HSE06 hybrid DFT run on AlC2Nb (11-20) surface (R-3m), 6.2 Å thin film finished: ionization potential (IP) = 4.47 eV
DFT (PBEsol) run on Al2As2InN (11-20) surface (P3m1), 5.8 Å thin film finished: ionization potential (IP) = 5.16 eV
DFT (PBEsol) run on scheelite HoO4V (001) surface, 11.1 Å thin film finished: ionization potential (IP) = 6.42 eV
vdW-DF3-opt2 run on Cd2O4Sn (010) surface (Pbam), 9.9 Å thin film finished: ionization potential (IP) = 6.07 eV
DFT (PBEsol) run on HgS2SeZn2 (11-20) surface (R3m), 3.9 Å thin film finished: ionization potential (IP) = 6.01 eV
r2SCAN meta-GGA run on Li4CuNBr2 (Immm), (100) surface, 3.6 Å film finished: ionization potential (IP) = 4.60 eV
r2SCAN meta-GGA run on Mg2Cd3Se3Te2 (R3m), (11-20) surface, 6.6 Å film finished: ionization potential (IP) = 5.79 eV
vdW-DF2 run on InBNP (Cm), (010) surface, 4.5 Å film finished: ionization potential (IP) = 5.05 eV
DFT-LDA run on PbSSe2Sn2 (110) surface (I4/mmm), 14.8 Å thin film finished: ionization potential (IP) = 4.16 eV
HSE03 run on Sn4SSe7 (Cm), sheet, 1 layer (remark: doubtful) finished: ionization potential (IP) = 6.43 eV
r2SCAN+SOC run on BeCs4P2 (11-20) surface (R-3m), 12.0 Å thin film finished: ionization potential (IP) = 2.10 eV
DFT (PBEsol) run on In2S3, As_S (site 3 of 3) in a sheet, 1 in every 12 substituted (remark: doubtful) finished: ionization potential (IP) = 5.89 eV
r2SCAN meta-GGA run on tetragonal zircon BiVO4 (I41/amd), (100) surface, 11.0 Å film finished: ionization potential (IP) = 7.66 eV
r2SCAN+D3(BJ)-ATM run on LaAl3O6 (C2/c), (001) surface, 10.9 Å film finished: ionization potential (IP) = 6.10 eV
DFT (PBEsol) run on O8SiSrV2 (10-10) surface (P-3), 9.2 Å thin film finished: ionization potential (IP) = 8.35 eV
DFT-LDA run on In2N3Sc (010) surface (Immm), 11.6 Å thin film finished: ionization potential (IP) = 4.50 eV
rVV10 run on Al5PAsSb3 (R3m), (11-20) surface, 8.4 Å film finished: ionization potential (IP) = 5.15 eV
r2SCAN+D3(BJ) run on Hf2S3Se (Pm), sheet, 2 ML finished: ionization potential (IP) = 6.33 eV
rev-vdW-DF2 run on ZrSe2 (P63mc), sheet, 4 layers (remark: doubtful) finished: ionization potential (IP) = 5.76 eV [measured: ZrSe2 (P-3m1): ionisation energy = 6.12 eV (single crystal, (001) face, photoemission)]
DFT (PBEsol) run on Cs2SbTl (010) surface (P21/m), 7.1 Å thin film finished: ionization potential (IP) = 2.39 eV
HSE06@PBE run on In2AlSb3 (Imm2), (010) surface, 6.8 Å film finished: ionization potential (IP) = 4.97 eV
HSE06 hybrid DFT run on Rb2Se5 (010) surface (C2/m), 17.0 Å thin film finished: ionization potential (IP) = 4.66 eV
r2SCAN meta-GGA run on AgK2S4V (010) surface (Fddd), 6.4 Å thin film finished: ionization potential (IP) = 4.91 eV
WC run on Ca3Cu2O5 (010) surface (Immm), 5.7 Å thin film finished: ionization potential (IP) = 3.56 eV
r2SCAN meta-GGA run on MgSe4Te2Zn5 (10-10) surface (P31m), 18.5 Å thin film finished: ionization potential (IP) = 5.79 eV
HSE06+D3 run on MoS4W (Cm), sheet, 1-layer finished: ionization potential (IP) = 6.22 eV
HISS run on AsCdPSi (010) surface (Cc), 8.1 Å thin film finished: ionization potential (IP) = 5.81 eV
DFT (PBEsol) run on CuSbS2 (C2/c), (110) surface, 4.9 Å film finished: ionization potential (IP) = 4.95 eV [measured: CuSbS2 (Pnma): ionisation energy = 4.98 eV (surface cleaned in vacuo, no thermal treatment, Sb- and S-rich surface, XPS)]
MGGAC run on As2Ge2Sr (R-3m), sheet, 1-layer finished: ionization potential (IP) = 5.10 eV
r2SCAN+D3(BJ) run on MgO6Si2Zn (001) surface (C2/c), 5.0 Å thin film finished: ionization potential (IP) = 6.20 eV
rev-vdW-DF2 run on BaO, (10-10) film, about 8 Å thick finished: ionization potential (IP) = 3.02 eV
HISS run on clinopyroxene Ge2NaO6Sc (001) surface, 5.3 Å thin film finished: ionization potential (IP) = 7.75 eV